Calculated properties

carbon dioxide in P6222, hexagonal by MACE-MPA-0 (machine-learned potential) => average volume per atom 9 Å^3/atom; vs expt.: CO2 (Pa-3): volume 14.82 Å³/atom (150 K, diffraction)